Calculated properties

* CsLiF2 (space group C2/c): r²SCAN+rVV10 volume 17.2 Å³/atom; vs expt.: volume 17.88 Å³/atom (diffraction)
* intermetallic Ta5Mn3 (space group P-4m2, No. 115): r2SCAN meta-GGA volume 16.4 Å³/atom
* Ti3In2N (space group P4132): r2SCAN meta-GGA volume 15.4 Å³/atom
* Ba3SeO6 (space group R-3, No. 148): r2SCAN meta-GGA volume 15.8 Å³/atom
* CoC4N2H4Cl2 (space group Cmmm, No. 65): r2SCAN meta-GGA volume 11.8 Å³/atom; vs expt.: volume 11.60 Å³/atom (180 K, diffraction)
* Ga2GeTe (space group I-42d, No. 122): DFT (PBEsol) volume 26.3 Å³/atom
* Sr3Y(BO3)3 (space group R-3, No. 148): HSE06 hybrid DFT volume 13.2 Å³/atom
* tetragonal TlInSe2: r²SCAN+rVV10 volume 27.9 Å³/atom; vs expt.: volume 27.90 Å³/atom (diffraction)
* Ag2CdSiSeS3 (space group Cm, No. 8): HSE06+D3 volume 22.2 Å³/atom
* intermetallic TmMg3Au2 (space group P-62m, No. 189): r2SCAN meta-GGA volume 20.6 Å³/atom
* Sr2CuO2Br (space group R-3m, No. 166): r²SCAN+U+rVV10 volume 21.9 Å³/atom; vs expt.: volume 22.21 Å³/atom (diffraction)
* Hf2SeS5 (space group Pm): r²SCAN+rVV10 volume 21.1 Å³/atom
* γ-PbGe4O9: r2SCAN meta-GGA volume 12.8 Å³/atom; vs expt.: volume 12.59 Å³/atom (diffraction)
* copper magnesium vanadium oxide CuMgV2O7 (space group Cc, No. 9): r²SCAN+U volume 13.4 Å³/atom
* gallium aluminum nitride GaAl2N3 (space group Cm, No. 8): r²SCANh volume 10.7 Å³/atom
* sodium nitride NaN3 (space group R-3m, No. 166): r²SCANh volume 14.3 Å³/atom
* intermetallic Pd4Pt5 (space group I4/mmm, No. 139): r²SCAN+rVV10 volume 14.9 Å³/atom
* strontium manganese arsenide Sr2MnAs2 (space group Ibam, No. 72): r²SCAN+rVV10 volume 26.9 Å³/atom
* LiThAu (space group P4/nmm): r2SCAN meta-GGA volume 22.8 Å³/atom
* trigonal Te (space group P3121, No. 152): r²SCAN+rVV10 volume 34.2 Å³/atom; vs expt.: volume 33.77 Å³/atom (diffraction)
* Sr2P2S6 (space group P21/c, No. 14): r2SCAN meta-GGA volume 24.2 Å³/atom
* Sc2Zr2O7 (space group C2/m): r2SCAN meta-GGA volume 14.7 Å³/atom
* Sc3Rh5Si2 (space group P4/mbm): r2SCAN meta-GGA volume 15.6 Å³/atom
* sodium carbide NaC6 (space group P6/mmm, No. 191): r2SCAN meta-GGA volume 10.4 Å³/atom
* YIrGe (space group Pnma): r2SCAN meta-GGA volume 18.8 Å³/atom
* thallium actinium oxide TlAc3O6 (space group Cmc21, No. 36): r2SCAN meta-GGA volume 18.4 Å³/atom
* intermetallic ThCu3 (space group Cmcm, No. 63): vdW-DF-cx volume 16.7 Å³/atom
* intermetallic GdZnGa (space group P63/mmc, No. 194): r2SCAN meta-GGA volume 20.5 Å³/atom
* CaNi4O6 (space group Cmcm): r²SCAN+rVV10 volume 9.6 Å³/atom
* Nb3SbTe3 (space group P63/m): r2SCAN meta-GGA volume 26.1 Å³/atom
* Pr2NiSn6 (space group Cmmm): r2SCAN meta-GGA volume 25.9 Å³/atom
* TiRu3C (space group Pm-3m): r2SCAN meta-GGA volume 12.8 Å³/atom